Computed values

At the PBEsol level, B2 PtMn (Pm-3m) (at 10 GPa) shows a volume per atom of 13.8 A^3/atom. In the lab, PtMn (P4/mmm) at ambient pressure shows a volume of 13.79 Å³/atom (diffraction).
According to PBE+D3(BJ), CdI2 (R-3m) has a heat of formation of -0.86 eV atom⁻¹. When CdI2 (phase not stated) is measured, the formation enthalpy is -203 kJ/mol (298 K).
According to PET-OMAD-S (machine-learned potential), altaite (PbTe) (at 2 GPa) has a volume per atom of 32.1 A^3/atom. Experiment gives PbTe (Fm-3m) at ambient pressure a volume of 29.18 Å³/atom (diffraction).
According to LDA, AuI6InK2 (P4/mmm) (remark: doubtful: it includes the strain energy of another functional's geometry) has a heat of formation of -0.98 eV atom⁻¹.